Task: estimate the r2SCAN result for CaScCu2Pb2 (P-3m1) (+1.5% biaxial strain in the (0001) plane) (remark: doubtful).
Answer: strain energy 3.680 meV atom⁻¹

Task: estimate the r2SCAN+D3(BJ) result for NbBaSbO6 (Cm, monoclinic).
Answer: atomic volume 15.7 Å³ per atom

Q: What does mBEEF give for InZrLu2O (P4/mmm, tetragonal) (keeping the Y2ZrInO lattice)?
A: The density of states within about 0.2 eV of the Fermi energy is 0.673 states/eV per atom.

Q: What does PBEsol give for VPt (P4/mmm) (+1% uniaxial strain along [001])?
A: The lowest zone-centre optic mode frequency (negative when imaginary) is 170.7 cm⁻¹.

Q: What does r2SCAN give for Al2SSe2 (I41md, tetragonal)?
A: The ρ is 2.961 g/cc, the average distance from each atom to its closest neighbor is 2.290 angstrom, the cell length a is 6.983 angstrom, the c-axis length is 11.22 angstrom and the average of the 4 shortest interatomic distances from the Al site is 2.378 angstrom.

Task: estimate the PBEsol result for AlCuPt2 (I4/mmm, tetragonal).
Answer: K0 221 GPa

Task: estimate the PBEsol result for Zr2TaNb5Se12 (P1).
Answer: isotropic shear modulus μ (Hill approximation) 37.07 GPa, E_Hill 90.62 GPa, ν (Hill average) 0.222, polycrystalline P-wave velocity 4.022 km s⁻¹ and polycrystalline shear wave velocity 2.403 km s⁻¹

Task: estimate the rVV10 result for Sn3MgO4 (I4mm, tetragonal).
Answer: C11 165.1 GPa, C12 0.55 GPa, C13 11.97 GPa, C33 27.45 GPa and C44 4.79 GPa

Q: What does PBEsol give for In2BaO4 (Fd-3m, cubic)?
A: The K0 is 117 GPa.

Q: What does r2SCAN give for Al2ScYN4 (R3m, rhombohedral) (-2.4% equibiaxial strain in (10-10))?
A: The atomic volume is 10.3 Å³ per atom.

Q: What does HSE06 give for Al2CO (R-3m, rhombohedral) (+2.25% equibiaxial strain in (10-10))?
A: The computed direct band gap is 1.439 eV.

Task: estimate the HSE03 result for TiNb2Sn (Ama2).
Answer: computed Eg 0.00 eV

Q: What does MACE-MPA-0 (machine-learned potential) give for hexagonal FeInO3 (under 12 GPa pressure) (remark: not the ground state; without LO-TO splitting)?
A: The highest-frequency Γ mode without LO–TO splitting is 606 cm⁻¹.

Task: estimate the PET-OMat-S (machine-learned potential) result for CdCuSb (F-43m).
Answer: atomic volume 21.5 Å³ per atom

Q: What does PBEsol give for InAg3Au2 (P-6m2, hexagonal)?
A: The ab-plane ρ × λ is 10.63 10⁻¹⁶ Ω m², the ρ × λ parallel to the c axis is 12.19 10⁻¹⁶ Ω m², the ν (Hill average) is 0.408, the polycrystalline P-wave velocity is 3.381 km s⁻¹, the polycrystalline shear wave velocity is 1.333 km s⁻¹ and the Debye temperature (elastic) is 172.6 K.

Task: estimate the r2SCAN+D3(BJ) result for GeSbSe3 (R-3).
Answer: atomic volume 26.7 Å³ per atom

Q: What does LDA give for Ga2In2NSb3 (P3m1, trigonal)?
A: The density of states within about 0.2 eV of the Fermi energy is 0.188 states/eV per atom.

Q: What does MACE-MPA-0 (machine-learned potential) give for ZnLiZrSc (P4mm, tetragonal) (remark: doubtful: it relaxed to a cell whose proportions differ from the given one's by over 8%)?
A: The formation enthalpy is -0.04 eV/atom.

Task: estimate the PBEsol result for SnPdNi2 (Cmcm, orthorhombic).
Answer: Debye temperature (elastic) 340.2 K

Q: What does HSEsol give for ZnCdMgSe3 (R3m, rhombohedral)?
A: The computed Eg is 2.08 eV.

Task: estimate the vdW-DF3-opt2 result for Ti5S2Se6Te2 (P3m1) (+2% biaxial strain in the (0001) plane).
Answer: density of states within about 0.4 eV of the Fermi energy 0.475 states/eV per atom, strain energy 6.633 meV atom⁻¹ and ⟨σ∥⟩ (tension positive) 2.337 GPa

Task: estimate the LDA result for Cs6OS2 (P-3m1, trigonal).
Answer: computed Eg 1.81 eV

Task: estimate the MACE-MPA-0 (machine-learned potential) result for W3Ti2C2N3 (P-6m2, hexagonal).
Answer: K0 308 GPa

Task: estimate the PBEsol result for Ra2LaRuO6 (Fm-3m) (remark: not the ground state).
Answer: polycrystalline P-wave velocity 5.036 km s⁻¹, polycrystalline shear wave velocity 2.620 km s⁻¹ and Debye temperature (elastic) 347.8 K

Q: What does PBEsol give for Al2CuPd (Fm-3m, cubic)?
A: The atomic volume is 13.5 Å³ per atom.

Task: estimate the MACE-MPA-0 (machine-learned potential) result for MnTe2 (P63/mmc, hexagonal) (remark: not the ground state; doubtful: it includes the strain energy of another functional's geometry).
Answer: formation enthalpy -0.18 eV/atom
Measurements on MnTe2 (Pa-3) find a formation enthalpy of -124.7 kJ/mol (powder, 298 K, EMF with liquid electrolyte).

Q: What does r2SCAN give for Lu2KF7 (Cmmm, orthorhombic)?
A: The total (electronic + ionic) dielectric constant is 11.1.

Q: What does optB88-vdW give for Ag2Ta3 (Fmmm, orthorhombic)?
A: The density of states within about 0.4 eV of the Fermi energy is 0.603 states/eV per atom.

Task: estimate the WC result for AlRh2Ta (I4/mmm, tetragonal).
Answer: density of states within about 0.2 eV of the Fermi energy 0.465 states/eV per atom and average Fermi velocity 3.625 10⁵ m/s

Q: What does r2SCAN give for V4Ta2N3 (C2/m, monoclinic)?
A: The Ta–neighbour distance averaged over the 3 closest atoms is 2.096 angstrom and the V–neighbour distance averaged over the 3 closest atoms is 2.022 angstrom.

Q: What does HSE06 give for ZnPt2Y (P4/mmm, tetragonal)?
A: The lowest zone-centre optic mode frequency (negative when imaginary) is 46.26 cm⁻¹.

Q: What does rVV10 give for Sn3HfS3Se5 (P3m1, trigonal)?
A: The isotropic shear modulus μ (Hill approximation) is 19.27 GPa, the E_Hill is 48.92 GPa, the C11 is 105.9 GPa, the C12 is 28.71 GPa and the C13 is 15.87 GPa.